DFT results

CoCuNi₆ (space group P4/mmm); DFT (PBEsol); net magnetic moment: 0.67 μB/atom
WVSe4 (space group P-6m2), on the lattice of WVS4; PBE+D3(BJ); net magnetic moment: 0.09 μB/atom
Cs₂F₆MnTl (space group Fm3̄m); DFT (PBE); net magnetic moment: 0.40 μB/atom
Mn₃Ni₂₀P₆ (space group Fm3̄m); DFT (PBE); net magnetic moment: 0.49 μB/atom
TiNbO4 (space group I-4m2); r2SCAN meta-GGA; net magnetic moment: 0.11 μB/atom
MnVO4 (space group Cmmm); DFT (PBEsol); net magnetic moment: 0.53 μB/atom
Mg2VCr2O8 (space group Cmce); PBE+U; net magnetic moment: 0.39 μB/atom
AgF₆FeIn (space group P321); r2SCAN meta-GGA; net magnetic moment: 0.45 μB/atom
Cu₂MnSn (space group Ama2), uniaxial strain ∥ [100]: +1.5%; DFT (PBEsol) (remark: not the ground state); net magnetic moment: 0.69 μB/atom; vs experiment: unstrained Cu2MnSn (Fm-3m): net moment = 1.03 μB/atom
CoRh (space group Cmcm); TPSS (remark: not the ground state); net magnetic moment: 1.33 μB/atom
Co₂FePt (space group Pmmm); DFT (PBE); net magnetic moment: 1.59 μB/atom
BCoFe (space group Amm2), uniaxial strain ∥ [100]: -3%; DFT (PBE); net magnetic moment: 0.93 μB/atom
Hg₂Pr (space group P6/mmm); DFT (PBE) (remark: not the ground state); net magnetic moment: 0.87 μB/atom
O₆RuSnSr₂ (space group I4/m), under biaxial strain of +0.5% in the (100) plane; BLYP (remark: not the ground state); net magnetic moment: 0.20 μB/atom
MnP₂S₆V (space group C2); rVV10; net magnetic moment: 0.20 μB/atom
CoGd₂MnPb₂ (space group P4̄m2); LDA (VWN); net magnetic moment: 2.99 μB/atom
B1 cerium monotelluride; DFT (PBE); net magnetic moment: 0.48 μB/atom
FeNbSe₄ (space group P6̄m2); r2SCAN meta-GGA; net magnetic moment: 0.32 μB/atom
dicesium chromium tetrachloride (Cs₂CrCl₄) (space group I4/mmm), under biaxial strain of +1% in the (001) plane; DFT (PBEsol); net magnetic moment: 0.57 μB/atom
Eu₂Ge₂Ru₃Si₃ (space group Ibam); PBE+U; net magnetic moment: 0.00 μB/atom
Fe₃Pd (space group R3̄m); WC; net magnetic moment: 2.11 μB/atom
hexagonal iron monoselenide, under biaxial strain of +0.75% in the (0001) plane; DFT-LDA; net magnetic moment: 1.12 μB/atom
Cu₃O₁₂Ti₄Y (space group Im3̄), uniaxial strain ∥ [111]: +1.6%; HSE06 hybrid DFT; net magnetic moment: 0.10 μB/atom
Nb2VCN2 (space group I4mm); DFT-LDA; net magnetic moment: 0.00 μB/atom